Fe<sub>8</sub>Au in Immm, spins alternating (001) planes
functional: HSE03
magnetic moment: 0.0 μB per atom

CoNiCu in P3m1
functional: r2SCAN-L
magnetic moment: 0.7 μB per atom

FeTi<sub>2</sub>Ga<sub>2</sub> in P4/mbm, -3% biaxial strain in the (001) plane
functional: OFR2
magnetic moment: 0.2 μB per atom

TiCo<sub>2</sub>Zn<sub>3</sub> in Cmmm
functional: r2SCAN meta-GGA
magnetic moment: 0.4 μB per atom

CrMn<sub>2</sub>Pd in Fm-3m
functional: vdW-DF-C09
remark: doubtful
magnetic moment: 1.1 μB per atom

Fe<sub>4</sub>ZnGa<sub>3</sub> in R-3m, -0.8% uniaxial strain along [1-100]
functional: GGA-PBEsol
magnetic moment: 0.5 μB per atom

AlB2-type CrB<sub>2</sub> in P6/mmm, +2% biaxial strain in the (0001) plane
functional: GGA-PBEsol
magnetic moment: 0.1 μB per atom

Fe<sub>6</sub>Cu<sub>3</sub>PdNi<sub>2</sub> in P4/mmm
functional: HSE06 hybrid DFT
magnetic moment: 1.7 μB per atom

MnCo3 in P63/mmc
functional: HSE06 hybrid DFT
magnetic moment: 2.6 μB per atom
experimental value: Co0.75Mn0.25 (alloy, Fm-3m): saturation moment per atom = 0.5 μB (magnetisation)

ErZr<sub>2</sub>Ga<sub>4</sub> in I4/mmm
functional: GGA-PBEsol
magnetic moment: 0.4 μB per atom

VTl<sub>2</sub>F<sub>4</sub> in I4/mmm, -3% biaxial strain in the (110) plane
functional: HSE06 hybrid DFT
magnetic moment: 0.4 μB per atom

Na2MnF6 in P-31m, spins alternating (10-10) planes
functional: GGA-PBEsol
magnetic moment: 0.0 μB per atom

LiMgFeO3 in Imm2
functional: r2SCAN0
magnetic moment: 0.0 μB per atom

GdVO4 in I41/amd, +1.5% uniaxial strain along [110]
functional: v2-sregTM
magnetic moment: 1.2 μB per atom

Fe11Si in Cmmm, spins ferromagnetic
functional: AM05
magnetic moment: 1.9 μB per atom

Ruddlesden–Popper Sr<sub>4</sub>V<sub>3</sub>O<sub>10</sub>
functional: GGA-PBEsol
remark: not the ground state
magnetic moment: 0.0 μB per atom

Ba<sub>2</sub>Fe<sub>2</sub>OSe<sub>2</sub>H<sub>2</sub> in I4/mmm
functional: GGA-PBEsol
magnetic moment: 0.9 μB per atom

CoNi<sub>2</sub>Ga in P4/mmm
functional: vdW-DF-C09
magnetic moment: 0.5 μB per atom

Fe8Cd in I4/mmm
functional: GGA-PBEsol
magnetic moment: 2.1 μB per atom

Hf<sub>5</sub>Mn<sub>4</sub>Cu in P4/mmm, +2.4% uniaxial strain along [110]
functional: HSE06 hybrid DFT
magnetic moment: 0.2 μB per atom

CaMn<sub>2</sub>P<sub>2</sub> in I4/mmm, +1% biaxial strain in the (001) plane
functional: TM
magnetic moment: 0.4 μB per atom

H<sub>4</sub>MnNBr<sub>3</sub> in P6<sub>3</sub>, on the lattice of H4FeNBr3
functional: r2SCAN meta-GGA
magnetic moment: 0.6 μB per atom

HfV<sub>2</sub>SnS<sub>8</sub> in P2/m, on the lattice of TiV2SnS8
functional: BEEF-vdW
remark: doubtful: it relaxed to a cell whose proportions differ from the given one's by over 8%
magnetic moment: 0.2 μB per atom

isoferroplatinum (FePt<sub>3</sub>), +1.6% biaxial strain in the (001) plane
functional: r2SCAN meta-GGA
remark: not the ground state
magnetic moment: 1.3 μB per atom
experimental value: unstrained FePt3 (disordered fcc, Fm-3m): saturation moment per atom = 1 μB (disordered by cold working, low temperature)